Calculated properties

We ran PBEsol on tetragonal perovskite SrRuO3 in I4/mcm (+2% [001] uniaxial strain) and found that its volume is 12.0 Å³/atom. Experimentally, unstrained SrRuO3 (Pnma) has a volume of 12.08 Å³/atom (diffraction).

We ran r²SCAN on Na2LiBi in P6_3/mmc (in the unit cell of Na2LiSb) and found that its calculated band gap is 0.67 eV.

We ran PBEsol on BaSrAsI in R3m (remark: without LO-TO splitting) and found that its highest zone-center phonon frequency is 146 cm-1.

We ran optB88-vdW on Ag2ZnSiSTe3 in Cm and found that its formation energy is -0.17 eV/atom.